Within r2SCAN, antiperovskite La$_3$InN in Pm$\bar{3}$m is found to have a frequency of the lowest Γ-point optical mode (negative values denote imaginary frequencies) of 82.04 cm-1.
A 2D sheet of WMoS$_4$ (+1.5% biaxial strain in its plane) was studied in HSEsol, where its calculated band gap E$_g$ equals 2.14 eV.
Within rev-vdW-DF2, rhombohedral NiPSe$_3$ in R3 (+1.5% biaxial strain in the (0001) plane, other dimensions held) is found to have a largest atomic spin magnetic moment of 0.902 μB, an E(ε) − E(0) of 4.280 meV per atom and a mean in-plane stress σ$_∥$ (positive = tensile) of 2.210 GPa.
BaAu5 in P6/mmm was studied in r2SCAN (remark: doubtful), where its c-axis length equals 4.543 Å. Experiment gives it a = 5.69, c = 4.542 Å (diffraction).
Within PBEsol+U, trigonal LiCrAsCl in P3m1 is found to have a net magnetization of 0.80 μB/atom.
Within PBE, IrV3O6 in R3m is found to have a density of 3.475 g/cm^3, an average nearest-neighbour interatomic distance of 1.760 Å and a unit cell dimension a of 6.063 Å.
Within LDA, monoclinic Cs$_2$Pb$_2$Cl$_3$Br$_3$ in Cm (-0.8% biaxial strain in the (100) plane) is found to have a direction-averaged hole mass m$_h$ (harmonic mean) of 0.170 m0, an E(ε) − E(0) of 0.544 meV per atom and a mean in-plane stress σ$_∥$ (positive = tensile) of -0.257 GPa.
Within PW91, rock-salt NaBr in Fm$\bar{3}$m (+4.5% biaxial strain in the (001) plane) is found to have a frequency of the lowest Γ-point optical mode (negative values denote imaginary frequencies) of 77.47 cm-1.